Calculated properties

Hg$_{2}$Ta$_{3}$Se$_{6}$ (space group P$\bar{3}$m1, trigonal), (0001) facet; r2SCAN+rVV10; surface energy 0.21 J/m2
CaFeSb$_{4}$O$_{12}$ (space group P$\bar{1}$, triclinic); r2SCAN+U; energy of formation -1.88 eV/atom
WRe$_{2}$Te$_{4}$ (space group P$\bar{1}$, triclinic); r2SCAN+rVV10; density 10.04 g/cm³; energy above competing phases -11 meV/atom; cohesive energy 5.07 eV/atom
Li$_{2}$HgS$_{2}$ (space group P$\bar{4}$m2, tetragonal), temperature: 300; Boltzmann equation in PET-MAD, on a structure that the potential relaxed and DFT didn't; mean width of the phonons, as a share of their frequency, at 300 K by the Boltzmann equation in a learned potential 10.34 %
LiZrNiIn (space group F$\bar{4}$3m, cubic); r2SCAN meta-GGA; energy of formation -0.46 eV/atom
Sc2SCl2 (space group P-3m1); r2SCAN+rVV10, from the optical spectrum; plasma energy of the free electrons 3.40 eV
Pd$_{2}$In$_{2}$Ga (space group P$\bar{3}$m1, trigonal), (01$\bar{1}$2) facet; r2SCAN meta-GGA; work function 4.65 eV
Pt$_{5}$Ge$_{2}$ (space group C2/c, monoclinic); r2SCAN meta-GGA; shear modulus 55 GPa; Young's modulus 150 GPa
indium tribromide (InBr$_{3}$) (space group P$\bar{3}$, trigonal); r2SCAN meta-GGA; calculated band gap 2.54 eV
Li$_{2}$Pt$_{3}$ (space group R$\bar{3}$m, rhombohedral); r2SCAN meta-GGA; calculated band gap 0.00 eV
FePdO$_{2}$ (space group R$\bar{3}$m, rhombohedral); r2SCAN+U, with independent particles; film's extinction coefficient k at 365 nm 1.42; film's refractive index n at 365 nm 2.25
ZnB4S7 (space group C2); r2SCAN meta-GGA; net moment 0.00 μB/atom
corundum-type Mg$_{4}$Ta$_{2}$O$_{9}$ (space group P$\bar{3}$c1, trigonal); HSE06 hybrid DFT; calculated least direct gap 5.98 eV
Na$_{5}$As$_{3}$ (space group P4/mmm, tetragonal); r2SCAN, from the Fermi surface; mean plasma frequency 5.42 eV
Mo$_{4}$Al$_{3}$Ge$_{5}$ (space group Pm, monoclinic); r2SCAN meta-GGA; shear modulus 94 GPa; Young's modulus 237 GPa
ThBeSbN (space group P4/nmm); r2SCAN meta-GGA; energy of formation -1.09 eV/atom
PaCoGe (space group F-43m); HSE06 hybrid DFT; calculated band gap 0.74 eV
1T-palladium disulfide, (0001) facet; r2SCAN meta-GGA; ionization energy 6.13 eV
WMoS8 (space group P1); vdW-DF-cx; calculated least direct gap 1.11 eV
LiNbGa$_{2}$ (space group P4/mmm, tetragonal), (211) facet; r2SCAN meta-GGA; work function 3.88 eV
Li$_{4}$MgZn$_{12}$Ga$_{12}$ (space group I$\bar{4}$3m, cubic); r2SCAN meta-GGA; volume 15.6 Å³/atom
anticotunnite dilithium oxide; r2SCAN meta-GGA; bulk modulus 81 GPa; vs lab value: bulk modulus 188 GPa (anti-cottunite)
monoclinic lanthanum orthovanadate; r2SCAN+U; bulk modulus 105 GPa; vs lab value: bulk modulus 99 GPa (equation of state)
BiAsTe$_{2}$S (space group R3m, rhombohedral), (0001) facet; r2SCAN+rVV10; surface energy 0.17 J/m2